Simulation summary

1. Al6Cu3Ni2Co (space group Pm, no. 6), ε_biax = +1.5% in the (001) plane: PBEsol DOS within ~0.4 eV of E_F 0.323 states/eV per atom, largest atomic spin magnetic moment 0.080 Bohr magnetons, ΔE vs. the undeformed cell 3.592 meV atom⁻¹, half-trace of the in-plane stress tensor (compression negative) 3.196 GPa, spin polarisation in the vicinity of the Fermi level -2.19 %
2. IrSb2 (space group Fm-3m, no. 225): r2SCAN calculated band gap 0.00 eV; vs experimental value: IrSb2 (P21/c): band gap 0.98 eV (polycrystal, from high-temperature transport measurements)
3. Ag5Pd4 (space group Immm, no. 71): r2SCAN DOS within ~0.2 eV of E_F 0.369 states/eV per atom
4. HgAgSI (space group Pmma, no. 51), ε_biax = +1.6% in the (001) plane: LDA conduction-band effective mass 0.23 m₀
5. Al2MnB2 (space group P4/mbm, no. 127): PBEsol net magnetic moment μ 0.08 μB per atom
6. TaV2MoO6 (space group R3), -0.8% biaxial strain in the (0001) plane: PBEsol+U calculated band gap 0.00 eV
7. 1T-tantalum(IV) sulfide, uniaxial strain ∥ [11-20]: +1%: PBEsol DOS within ~0.2 eV of E_F 0.533 states/eV per atom, mean carrier speed at the Fermi energy 5.075 10⁵ m/s
8. C50H56F4N4O2 (space group P-1, no. 2): rVV10 (remark: without LO-TO splitting) highest Γ-point phonon frequency 3152 cm^-1
9. chalcopyrite silver gallium ditelluride, at p = 2 GPa: HSE06 relative change in volume ΔV/V_0 -4.007 %
10. Ni4AgPdSn8 (space group C2/m), -2% biaxial strain in the (001) plane: MACE-MPA-0 (machine-learned potential) ΔE vs. the undeformed cell 6.032 meV atom⁻¹, half-trace of the in-plane stress tensor (compression negative) -2.386 GPa
11. scandium oxide bromide (ScOBr) (space group C2/m, no. 12), at the lattice parameters of ScOI: DD-r²SCANH calculated band gap 6.04 eV
12. β-molybdenum monoboride (space group Cmcm, no. 63): LDA (remark: doubtful: the k-mesh, or the interpolation on it, may be too coarse) DOS within ~0.2 eV of E_F 0.454 states/eV per atom, mean carrier speed at the Fermi energy 5.713 10⁵ m/s
13. Zn2PbCs2S4 (space group C2/m, no. 12): PET-OMat-S (machine-learned potential) E_form -0.90 eV/atom
14. Sn6H16O4P2 (space group P-1, no. 2): optB88-vdW directionally averaged hole effective mass (harmonic mean) 1.429 m₀
15. TiMo3Se4Te4 (space group Pm, no. 6): r²SCAN+rVV10 DOS within ~0.4 eV of E_F 0.355 states/eV per atom
16. Sr2GeO4 (space group Fddd), +0.8% uniaxial strain along [100]: r2SCAN conduction-band effective mass 0.40 m₀